DFT results

Ga2AuAgSe4 in I-4, uniaxial strain ∥ [100]: +0.75% by HSE06 => V/N 25 Å³/atom
Ca2SiTe4 in Imma, Imma ordering, 46% unlike pairs by PBEsol => V/N 30 Å³/atom
Ni5Pr in P6/mmm by PBEsol => V/N 13 Å³/atom [experimental value: volume = 14.17 Å³/atom (diffraction)]
TiAl2 in Cmmm, at 6 GPa by PBEsol => V/N 15 Å³/atom [experimental value: TiAl2 (Cmmm) at ambient pressure: volume = 16.09 Å³/atom (diffraction)]
Al3InAs2P2 in P3m1, uniaxial strain ∥ [11-20]: -1% by OFR2 => V/N 23 Å³/atom
tetragonal strontium tungsten oxide by optB88-vdW => V/N 15 Å³/atom
La2P in I4/mmm, under biaxial strain of -2.25% in the (001) plane by SevenNet-0 (machine-learned potential) => V/N 27 Å³/atom
Cd2PbSeTe2 in P3m1, pressure: 0.5 GPa by HSE06 => V/N 36 Å³/atom
Ba2CuInO3S in P4/nmm by PBEsol => V/N 17 Å³/atom
hcp copper by r2SCAN => V/N 11 Å³/atom [experimental value: Cu (Fm-3m): volume = 11.81 Å³/atom (diffraction)]
CdHg3S4 in I-42m by SOGGA => V/N 25 Å³/atom
Al2Fe in Fddd by PET-OMat-S (machine-learned potential) => V/N 13 Å³/atom